ThIrSn in P6̄2m, hexagonal by r²SCAN -> volume 23 Å³ per atom
MoSe2, doped with 10^17.5 cm⁻³ Sb, grown at 1025 °C with anion share 0.35 by our DFT code (r2SCAN) -> log10 of the holes per cm³ 17.24, acceptor level 0.105 eV, log10 of the solubility per cm³ 18.03, supersaturation -0.141 eV
three-coordinate oxygen vacancy neighboring scandium in the polar HfO₂ polymorph at a relative chemical potential Δμ(O) of −2 eV by HSE06 -> depth of the first electron 2.11 eV, relaxation energy of the first electron 1.13 eV, optical depth of the first electron 3.24 eV, correlation energy U 0.486 eV, binding energy 0.928 eV
PbSbO₂Br in I4mm, tetragonal by HSE06 -> calculated least direct gap 3.00 eV; vs expt.: PbSbO2Br (alloy, I4/mmm): band gap = 2.67 eV (UV/Vis diffuse reflectance)
Ba₂Ge₂H in Pmmn, orthorhombic by r2SCAN+rVV10 -> magnetic moment 0.1 μB per atom
W Σ5(310) boundary decorated with two B atoms by our DFT code (PBE) -> boundary energy -2.03 J/m², work of separation 6.08 J/m², embrittling potency -0.822 eV per solute
Y₂MgNi₂ (110) in P4/mbm, tetragonal, non-spin-polarized by r²SCAN -> work function 3.3 eV
SrAl2 in Imma, (011) surface by r²SCAN -> surface energy 0.7 J/m²
GaSb under +1.5% strain by VASP (mBJ) -> log10 of the direct electron Auger coefficient Cn -28.44 cm⁶/s, log10 of the direct hole Auger coefficient Cp -28.24 cm⁶/s, height of the lowest X or L valley 0.239 eV
Pb7ZnI16 in C2/m by rev-vdW-DF2 -> volume 41 Å³ per atom
thallous fluoride (TlF) in P2₁3, cubic by HSE06 -> calculated least direct gap 3.76 eV
Cs3Ho2Cl9 in R-3c by r2SCAN+rVV10 -> volume 31 Å³ per atom
K₂BiTaO₆ in Fm3̄m, cubic by r2SCAN+rVV10 -> magnetic moment 0.0 μB per atom
KCaAl₆Si₂ in P4/mmm, tetragonal by PBE -> magnetic moment 0.0 μB per atom
Li₃HoCl₆ in P321, trigonal by r2SCAN+rVV10 -> volume 21 Å³ per atom
ordered GeSe₀.₅S₀.₅ in Pmc2₁, orthorhombic by r2SCAN+D4 -> volume 23 Å³ per atom
L21 MgNi₂Sn by r²SCAN -> formation energy -0.2 eV per atom
BiHgO2Cl in R-3m, (0001) surface by r2SCAN+rVV10 -> semilocal ionisation energy 7.91 eV, semilocal electron affinity 5.63 eV
TlPd2S3 in P-3m1 by r2SCAN+rVV10 -> calculated least direct gap 0.54 eV
GaP containing 5×10¹⁶ magnesium atoms/cm³ at a strain of +0.4% by VASP (PBEsol) -> binding energy 44.9 meV, rms radius 2.54 nm, freeze-out temperature 143 K
AcAlGe (112) in Imma, orthorhombic by r²SCAN -> surface energy 0.9 J/m²
Si: the Si(001) surface with 1 C, 1 O and 1 H added, structure 9ed982 by our DFT code (PBEsol) -> energy from the start 0.07 eV
Li₂PtCl₆ in P3̄1m, trigonal by r2SCAN+rVV10 -> magnetic moment 0.0 μB per atom
lithium tungsten oxide (Li₂WO₄) in I4̄2d, tetragonal by r²SCAN -> electron self-trapping energy 1.17 eV, depth of the self-trapped electron's level 2.60 eV, depth of the level of an electron self-trapped on W 2.60 eV